{"compound": "perovskite potassium tantalum oxide", "system": "(111) biaxial strain, ε = +1.6%", "method": "r2SCAN", "remark": "without LO-TO splitting", "highest zone-center phonon [cm-1]": 518, "lab value": "unstrained KTaO3 (cubic perovskite, Pm-3m): highest zone-centre phonon = 838 cm⁻¹ (232 K, infrared reflectance)"}
{"compound": "cubic sodium tetrathioantimonate", "method": "PBEsol", "remark": "without LO-TO splitting", "highest zone-center phonon [cm-1]": 370}
{"compound": "cobalt dichloride", "system": "atomically thin sheet", "method": "PBE", "remark": "without LO-TO splitting", "highest zone-center phonon [cm-1]": 244}
{"compound": "tantalum(V) oxide", "space_group": "Cmmm", "method": "PBEsol", "remark": "without LO-TO splitting", "highest zone-center phonon [cm-1]": 849}
{"compound": "ZrTiS4", "space_group": "P3m1", "system": "-0.75% axial strain in the [11-20] direction", "method": "PET-MAD-S 1.6+D3(BJ) (machine-learned potential)", "remark": "without LO-TO splitting", "highest zone-center phonon [cm-1]": 384}
{"compound": "YMnC", "space_group": "P4/nmm", "method": "PBEsol", "remark": "without LO-TO splitting", "highest zone-center phonon [cm-1]": 564}
{"compound": "2H delafossite copper indium oxide", "system": "+2.4% [11-20]/[0001] shear strain", "method": "vdW-DF-cx", "remark": "without LO-TO splitting", "highest zone-center phonon [cm-1]": 694, "lab value": "unstrained CuInO2 (3-layer polytype, R-3m): highest zone-centre phonon = 678 cm⁻¹ (powder, Raman)"}
{"compound": "CoTiSi", "space_group": "P-62m", "system": "(0001) biaxial strain, ε = +1%", "method": "PBE", "remark": "without LO-TO splitting", "highest zone-center phonon [cm-1]": 430}
{"compound": "Ge3C", "space_group": "P3m1", "method": "GFN1-xTB (tight binding)", "remark": "without LO-TO splitting", "highest zone-center phonon [cm-1]": 559}
{"compound": "Ga2GeSiO7", "space_group": "Cm", "method": "MACE-MPA-0 (machine-learned potential)", "remark": "without LO-TO splitting", "highest zone-center phonon [cm-1]": 1001}
{"compound": "AgAuO", "space_group": "P4/mmm", "method": "SevenNet-0 (machine-learned potential)", "remark": "without LO-TO splitting", "highest zone-center phonon [cm-1]": 440}
{"compound": "NiVHfSi2", "space_group": "I-4m2", "method": "SevenNet-l3i5 (machine-learned potential)", "remark": "without LO-TO splitting", "highest zone-center phonon [cm-1]": 527}
{"compound": "ScNbS4", "space_group": "P-6m2", "method": "PBE+D3(BJ)", "remark": "without LO-TO splitting", "highest zone-center phonon [cm-1]": 373}
{"compound": "SiC", "space_group": "R-3m", "system": "+0.8% uniaxial strain along [11-20]", "method": "PBE", "remark": "without LO-TO splitting", "highest zone-center phonon [cm-1]": 870, "lab value": "unstrained SiC (3C (zinc blende), F-43m): highest zone-centre phonon = 797.5 cm⁻¹ (292 K, FTIR reflectance)"}
{"compound": "niobium disulphide", "space_group": "P-3m1", "method": "GFN1-xTB (tight binding)", "remark": "without LO-TO splitting", "highest zone-center phonon [cm-1]": 354, "lab value": "NbS2 (3-layer polytype, R3m): highest zone-centre phonon = 450 cm⁻¹ (Raman spectroscopy)"}
{"compound": "tantalum(IV) sulfide", "system": "atomically thin sheet, biaxial strain ε∥ = -2%", "method": "PBE", "remark": "without LO-TO splitting", "highest zone-center phonon [cm-1]": 390}